{"compound": "RuCo₂NiSi₄", "space_group": "R3̄m", "system": "-3.6% [112̄0] uniaxial strain, lateral dimensions fixed", "method": "PBEsol", "N(E) within ~0.2 eV of EF [states/eV per atom]": 0.371}
{"compound": "BiSbSe2Te", "space_group": "R3m", "system": "+1.5% biaxial strain in the (0001) plane", "method": "HSE06", "calculated minimum direct energy gap [eV]": 0.646, "experiment": "unstrained BiSbSe2Te (tetradymite solid solution, R-3m): band gap 0.3 eV (77 K, scanning tunneling spectroscopy)"}
{"compound": "GaSe", "system": "atomically thin sheet", "method": "PBEsol", "E_vac − E_CBM [eV]": 3.74}
{"compound": "CoO", "space_group": "R3m", "system": "-2% isotropic strain within the (0001) plane", "method": "PBEsol", "cell volume per atom [Å^3/atom]": 10.4, "experiment": "unstrained CoO (Fm-3m): volume 9.68 Å³/atom (diffraction)"}